HfCl4 (space group P2/c) / PET-MAD-S 1.6+D3(BJ) (machine-learned potential) / volume 27.2 A^3/atom [experimental value: volume = 27.35 Å³/atom (diffraction)]